CeMgZn2 (Fm-3m): calculated and measured properties

Volume
- calculated, DFT-r2SCAN: 21.09 Å³/atom
- lab: 21.77 Å³/atom (295 K, diffraction)

Band gap
- calculated, DFT-r2SCAN: 0.00 eV
- lab: 0 eV (a metal, no gap)